According to DFT-PBEsol, RuCoRh in I4mm has a formation energy of 0.10 eV/atom.
According to DFT-PBE, Au$_5$Sn in R32 (-0.75% (0001) biaxial strain) has a volume of 18.8 Å³/atom. When unstrained Au5Sn (R32) is measured, the volume is 17.88 Å³/atom (diffraction).
According to DFT-PBEsol, NiBe (nickel beryllide) in Pm$\bar{3}$m has a density of 6.514 g/cm³, a mean distance to the nearest neighbour of 2.238 Å, a lattice constant a of 2.584 Å and a mean distance from the Be site to its 8 nearest neighbours of 2.238 Å. When NiBe (Pm-3m) is measured, the density is 6.252 g/cm³ (X-ray density) and a = 2.62 Å (CsCl type, 50.2 at.% Be).
According to PBE+D3(BJ), HfSSe in P2$_1$/m (-0.8% strain applied along the [001] axis) has a volume of 22.9 Å³/atom.